Calculated properties

1. LaFe4Sb12 (space group Im-3): r²SCAN bulk modulus 72 GPa [measured: bulk modulus 89 GPa (skutterudite, 298 K, 99% dense)]
2. Zr2SnC MAX phase: PBEsol bulk modulus 140 GPa
3. C15 TaV2 (space group #227): OFR2 bulk modulus 212 GPa [measured: bulk modulus 194 GPa (resonant ultrasound spectroscopy)]
4. Ba2YCu4O8 (Y124): LAK, Reuss's bound, as under hydrostatic pressure bulk modulus 104 GPa [measured: bulk modulus 106 GPa (Birch equation fit to low-pressure data, with B'=39, neutron diffraction under pressure)]
5. body-centered tetragonal NbO2 (space group #88): HSE06+D3 bulk modulus 257 GPa [measured: bulk modulus 235.42 GPa (tetragonal, 296 K, adiabatic, Hill average from single-crystal constants, ultrasonic pulse)]
6. O'3-NaNiO2 (space group C2/m): r2SCAN+rVV10 bulk modulus 137 GPa [measured: bulk modulus 119.6 GPa (monoclinic Jahn-Teller distorted layered, 290 K, high-pressure neutron powder diffraction)]
7. tetragonal rutile SnO2: PET-OMAD, Reuss's bound at 300 K, on a structure that the potential relaxed and DFT didn't bulk modulus 171 GPa [measured: bulk modulus 205 GPa]
8. NaCl-type YbS: r2SCAN+rVV10 bulk modulus 72 GPa [measured: bulk modulus 72 GPa]
9. hcp Co (space group P63/mmc): vdW-DF-cx bulk modulus 240 GPa [measured: bulk modulus 182 GPa]
10. CsMnBr3 (space group #194): r2SCAN+U+rVV10 bulk modulus 19 GPa
11. B3 AlP: r²SCAN bulk modulus 90 GPa [measured: bulk modulus 95 GPa]
12. Cs2CuCl4 (space group #62): r2SCAN+D3 bulk modulus 16 GPa [measured: bulk modulus 15 GPa]
13. HoMnO3 (space group #185): BLYP bulk modulus 148 GPa
14. LiI (space group Fm-3m), on the r2SCAN+rVV10 structure: AFQMC, under hydrostatic pressure (remark: in a supercell of 8 atoms, carried to the infinite crystal by the RPA) bulk modulus 23 GPa [measured: bulk modulus 16.8 GPa (isothermal, static compression)]
15. Eu (space group #229): HSEsol bulk modulus 13 GPa [measured: Eu (bcc, Im-3m): bulk modulus 8.3 GPa (300 K)]
16. TbB4 (space group #127): PBEsol bulk modulus 188 GPa [measured: bulk modulus 176.1 GPa (powder, 295 K, diamond-cell XRD to 10 GPa)]